ordered Mg0.25Zn0.75O [P-4m2] by PBEsol on HSE06 bands+SOC -> orientation-averaged electron mobility at 300 K 248.1 cm²/(V s), electron mobility perpendicular to the c axis at 300 K 251.3 cm²/(V s), electron mobility μ_e in the c direction at 300 K 241.7 cm²/(V s)
ordered In0.5Al0.5P0.5Sb0.5 [Pmm2], external pressure of 3 GPa by PBEsol on HSE06 bands+SOC -> orientation-averaged electron mobility at 300 K 894.5 cm²/(V s), directionally averaged hole mobility at 300 K 541.5 cm²/(V s)
Ca2Si [Fm-3m], ε_[001] = +3%, uniaxial by PBEsol on HSE06 bands+SOC -> orientation-averaged electron mobility at 300 K 168.6 cm²/(V s), electron mobility along the stress direction at 300 K 140.9 cm²/(V s), mean electron mobility transverse to the applied stress at 300 K 182.4 cm²/(V s)
HfRuTe [F-43m] by PBEsol on HSE06 bands+SOC -> orientation-averaged electron mobility at 300 K 652.1 cm²/(V s), directionally averaged hole mobility at 300 K 118.9 cm²/(V s)
CdInPS [R3m] by PBEsol on HSE06 bands+SOC -> orientation-averaged electron mobility at 300 K 1203 cm²/(V s), electron mobility perpendicular to the c axis at 300 K 1217 cm²/(V s), electron mobility μ_e in the c direction at 300 K 1174 cm²/(V s), directionally averaged hole mobility at 300 K 98.88 cm²/(V s), μ_h in the basal plane at 300 K 134.1 cm²/(V s), c-axis μ_p at 300 K 28.41 cm²/(V s)
zinc-blende BeSe, +1.12% shear deformation between [001] and [110] by PBEsol on HSE06 bands+SOC -> orientation-averaged electron mobility at 300 K 482.6 cm²/(V s), directionally averaged hole mobility at 300 K 269.7 cm²/(V s)
BeH2 [I-42d], ε_[100] = -1.2%, uniaxial by PBEsol on HSE06 bands+SOC -> orientation-averaged electron mobility at 300 K 203.9 cm²/(V s), electron mobility along the stress direction at 300 K 181.8 cm²/(V s), mean electron mobility transverse to the applied stress at 300 K 214.9 cm²/(V s), directionally averaged hole mobility at 300 K 73.07 cm²/(V s), hole mobility along the stress direction at 300 K 67.75 cm²/(V s), mean transverse hole mobility μ_h (⊥ loading axis, T = 300 K) 75.74 cm²/(V s)
TiAuGa [F-43m], -1.2% biaxial strain in the (001) plane by PBEsol on HSE06 bands+SOC -> orientation-averaged electron mobility at 300 K 238.8 cm²/(V s), average in-plane electron mobility at 300 K (strain plane) 228.4 cm²/(V s), electron mobility perpendicular to the strained plane at 300 K 259.6 cm²/(V s), directionally averaged hole mobility at 300 K 55.18 cm²/(V s), mean μ_p within the strained plane at T = 300 K 58.22 cm²/(V s), hole mobility perpendicular to the strained plane at 300 K 49.09 cm²/(V s)
BeZnS2 [P3m1], -2% uniaxial strain along [1-100] by PBEsol on HSE06 bands+SOC -> orientation-averaged electron mobility at 300 K 97.83 cm²/(V s), electron mobility along the stress direction at 300 K 57.50 cm²/(V s), mean electron mobility transverse to the applied stress at 300 K 118.0 cm²/(V s), directionally averaged hole mobility at 300 K 67.87 cm²/(V s), hole mobility along the stress direction at 300 K 122.2 cm²/(V s), mean transverse hole mobility μ_h (⊥ loading axis, T = 300 K) 40.68 cm²/(V s)
wurtzite MgSe [P63mc], -0.75% uniaxial strain along [11-20] by PBEsol on HSE06 bands+SOC -> orientation-averaged electron mobility at 300 K 298.1 cm²/(V s), electron mobility along the stress direction at 300 K 304.2 cm²/(V s), mean electron mobility transverse to the applied stress at 300 K 295.0 cm²/(V s), directionally averaged hole mobility at 300 K 16.44 cm²/(V s), hole mobility along the stress direction at 300 K 15.07 cm²/(V s), mean transverse hole mobility μ_h (⊥ loading axis, T = 300 K) 17.12 cm²/(V s)
wurtzite BeS [P63mc], biaxially strained by +0.75% in the (11-20) plane by PBEsol on HSE06 bands+SOC (remark: doubtful) -> orientation-averaged electron mobility at 300 K 495.2 cm²/(V s), average in-plane electron mobility at 300 K (strain plane) 533.6 cm²/(V s), electron mobility perpendicular to the strained plane at 300 K 418.5 cm²/(V s)
tungstenite (WS2) [P63/mmc], ε_[11-20] = +1%, uniaxial by PBEsol on HSE06 bands+SOC -> orientation-averaged electron mobility at 300 K 117.5 cm²/(V s), electron mobility along the stress direction at 300 K 135.5 cm²/(V s), mean electron mobility transverse to the applied stress at 300 K 108.4 cm²/(V s), directionally averaged hole mobility at 300 K 989.2 cm²/(V s), hole mobility along the stress direction at 300 K 1228 cm²/(V s), mean transverse hole mobility μ_h (⊥ loading axis, T = 300 K) 869.6 cm²/(V s)
P [Amm2], biaxially strained by -1% in the (001) plane by PBEsol on HSE06 bands+SOC -> orientation-averaged electron mobility at 300 K 173.5 cm²/(V s), average in-plane electron mobility at 300 K (strain plane) 181.8 cm²/(V s), electron mobility perpendicular to the strained plane at 300 K 157.0 cm²/(V s), directionally averaged hole mobility at 300 K 114.7 cm²/(V s), mean μ_p within the strained plane at T = 300 K 97.20 cm²/(V s), hole mobility perpendicular to the strained plane at 300 K 149.6 cm²/(V s); vs measured: unstrained P (Cmce): electron mobility = 220 cm²/(V s) (polycrystal, 295 K, Hall mobility, Hall effect), hole mobility = 350 cm²/(V s) (polycrystal, 295 K, Hall mobility, Hall effect)
CdAlSbSe [R3m], biaxially strained by -1.2% in the (0001) plane by PBEsol on HSE06 bands+SOC -> orientation-averaged electron mobility at 300 K 1136 cm²/(V s), average in-plane electron mobility at 300 K (strain plane) 1025 cm²/(V s), electron mobility perpendicular to the strained plane at 300 K 1357 cm²/(V s), directionally averaged hole mobility at 300 K 280.4 cm²/(V s), mean μ_p within the strained plane at T = 300 K 390.2 cm²/(V s), hole mobility perpendicular to the strained plane at 300 K 60.64 cm²/(V s)
ordered Mg0.75Cd0.25O [R-3m] by PBEsol on HSE06 bands+SOC -> orientation-averaged electron mobility at 300 K 161.1 cm²/(V s), electron mobility perpendicular to the c axis at 300 K 156.7 cm²/(V s), electron mobility μ_e in the c direction at 300 K 169.8 cm²/(V s)
rutile GeO2 by PBEsol on HSE06 bands+SOC -> orientation-averaged electron mobility at 300 K 432.1 cm²/(V s), electron mobility perpendicular to the c axis at 300 K 379.8 cm²/(V s), electron mobility μ_e in the c direction at 300 K 536.7 cm²/(V s), average in-plane electron mobility at 300 K (strain plane) 458.2 cm²/(V s), electron mobility perpendicular to the strained plane at 300 K 379.8 cm²/(V s)
ScSbO4 [Cmmm] by PBEsol on HSE06 bands+SOC -> orientation-averaged electron mobility at 300 K 222.9 cm²/(V s)
wurtzite CdS, ε_[1-100] = +1%, uniaxial by PBEsol on HSE06 bands+SOC -> orientation-averaged electron mobility at 300 K 386.1 cm²/(V s), electron mobility along the stress direction at 300 K 395.9 cm²/(V s), mean electron mobility transverse to the applied stress at 300 K 381.2 cm²/(V s), directionally averaged hole mobility at 300 K 26.90 cm²/(V s), hole mobility along the stress direction at 300 K 20.76 cm²/(V s), mean transverse hole mobility μ_h (⊥ loading axis, T = 300 K) 29.97 cm²/(V s); vs measured: unstrained CdS (P63mc): electron mobility = 0.035 m²/(V s); unstrained CdS (hexagonal, P63mc): hole mobility = 50 cm²/(V s) (300 K, highest reported)
ordered YSc0.5In0.5N2 [Cmmm] by PBEsol on HSE06 bands+SOC (remark: doubtful) -> orientation-averaged electron mobility at 300 K 262.9 cm²/(V s)
CsLi2As [R-3m] by PBEsol on HSE06 bands+SOC -> orientation-averaged electron mobility at 300 K 101.5 cm²/(V s), electron mobility perpendicular to the c axis at 300 K 91.10 cm²/(V s), electron mobility μ_e in the c direction at 300 K 122.4 cm²/(V s)
Sr3S2Se [P-3m1] by PBEsol on HSE06 bands+SOC -> orientation-averaged electron mobility at 300 K 51.27 cm²/(V s), electron mobility perpendicular to the c axis at 300 K 51.40 cm²/(V s), electron mobility μ_e in the c direction at 300 K 51.01 cm²/(V s)
ordered Sc0.5In0.25Al0.25N [R3m], biaxially strained by +0.75% in the (0001) plane by PBEsol on HSE06 bands+SOC -> orientation-averaged electron mobility at 300 K 217.5 cm²/(V s), average in-plane electron mobility at 300 K (strain plane) 244.1 cm²/(V s), electron mobility perpendicular to the strained plane at 300 K 164.2 cm²/(V s), directionally averaged hole mobility at 300 K 124.9 cm²/(V s), mean μ_p within the strained plane at T = 300 K 67.22 cm²/(V s), hole mobility perpendicular to the strained plane at 300 K 240.2 cm²/(V s)
InGa2N3 [P3m1], biaxially strained by +1.2% in the (0001) plane by PBEsol on HSE06 bands+SOC -> orientation-averaged electron mobility at 300 K 2418 cm²/(V s), average in-plane electron mobility at 300 K (strain plane) 2351 cm²/(V s), electron mobility perpendicular to the strained plane at 300 K 2552 cm²/(V s), directionally averaged hole mobility at 300 K 54.55 cm²/(V s), mean μ_p within the strained plane at T = 300 K 74.25 cm²/(V s), hole mobility perpendicular to the strained plane at 300 K 15.15 cm²/(V s); vs measured: InGa2N3 (alloy, P63mc): electron mobility = 30 cm²/(V s) (film, doped, 300 nm, 1.7e+19 carriers per cm³, in the basal plane, 295 K, Hall mobility, mid-infrared optical Hall effect)
Zn3S2Se [R3m], biaxially strained by +4.5% in the (0001) plane by PBEsol on HSE06 bands+SOC -> orientation-averaged electron mobility at 300 K 399.2 cm²/(V s), average in-plane electron mobility at 300 K (strain plane) 399.4 cm²/(V s), electron mobility perpendicular to the strained plane at 300 K 399.0 cm²/(V s), directionally averaged hole mobility at 300 K 29.52 cm²/(V s), mean μ_p within the strained plane at T = 300 K 37.18 cm²/(V s), hole mobility perpendicular to the strained plane at 300 K 14.20 cm²/(V s)
HP3-SiS2, ε_[110] = +1.5%, uniaxial by PBEsol on HSE06 bands+SOC -> orientation-averaged electron mobility at 300 K 123.2 cm²/(V s), electron mobility along the stress direction at 300 K 109.8 cm²/(V s), mean electron mobility transverse to the applied stress at 300 K 129.8 cm²/(V s), directionally averaged hole mobility at 300 K 22.54 cm²/(V s), hole mobility along the stress direction at 300 K 22.16 cm²/(V s), mean transverse hole mobility μ_h (⊥ loading axis, T = 300 K) 22.73 cm²/(V s)
ordered CdSe0.5Te0.5 [R3m], ε_[0001] = -2%, uniaxial by PBEsol on HSE06 bands+SOC -> orientation-averaged electron mobility at 300 K 883.5 cm²/(V s), electron mobility along the stress direction at 300 K 899.2 cm²/(V s), mean electron mobility transverse to the applied stress at 300 K 875.6 cm²/(V s), directionally averaged hole mobility at 300 K 109.5 cm²/(V s), hole mobility along the stress direction at 300 K 31.12 cm²/(V s), mean transverse hole mobility μ_h (⊥ loading axis, T = 300 K) 148.6 cm²/(V s)
LiBiS2 [R-3m] by PBEsol on HSE06 bands+SOC -> orientation-averaged electron mobility at 300 K 66.99 cm²/(V s), electron mobility perpendicular to the c axis at 300 K 89.71 cm²/(V s), electron mobility μ_e in the c direction at 300 K 21.55 cm²/(V s), average in-plane electron mobility at 300 K (strain plane) 89.71 cm²/(V s), electron mobility perpendicular to the strained plane at 300 K 21.55 cm²/(V s)
B2NP [Pmc21] by PBEsol on HSE06 bands+SOC -> orientation-averaged electron mobility at 300 K 698.5 cm²/(V s)
KLiZnO2 [P3m1] by PBEsol on HSE06 bands+SOC -> orientation-averaged electron mobility at 300 K 102.5 cm²/(V s), electron mobility perpendicular to the c axis at 300 K 111.0 cm²/(V s), electron mobility μ_e in the c direction at 300 K 85.28 cm²/(V s)
YSeH [P63/mmc] by PBEsol on HSE06 bands+SOC -> orientation-averaged electron mobility at 300 K 125.8 cm²/(V s), electron mobility perpendicular to the c axis at 300 K 135.2 cm²/(V s), electron mobility μ_e in the c direction at 300 K 107.0 cm²/(V s), directionally averaged hole mobility at 300 K 216.7 cm²/(V s), μ_h in the basal plane at 300 K 291.6 cm²/(V s), c-axis μ_p at 300 K 67.09 cm²/(V s)
AlB2N3 [I-4m2], at 1.5 GPa by PBEsol on HSE06 bands+SOC -> orientation-averaged electron mobility at 300 K 585.5 cm²/(V s), electron mobility perpendicular to the c axis at 300 K 536.2 cm²/(V s), electron mobility μ_e in the c direction at 300 K 684.0 cm²/(V s), directionally averaged hole mobility at 300 K 87.45 cm²/(V s), μ_h in the basal plane at 300 K 93.71 cm²/(V s), c-axis μ_p at 300 K 74.92 cm²/(V s)
GaAl3N4 [R-3m], -2% biaxial strain in the (0001) plane by PBEsol on HSE06 bands+SOC -> orientation-averaged electron mobility at 300 K 471.7 cm²/(V s), average in-plane electron mobility at 300 K (strain plane) 451.1 cm²/(V s), electron mobility perpendicular to the strained plane at 300 K 512.8 cm²/(V s); vs measured: Al0.75Ga0.25N (alloy, P63mc): electron mobility = 24 cm²/(V s) (film, 7.3e+18 carriers per cm³, n-type, Si-doped)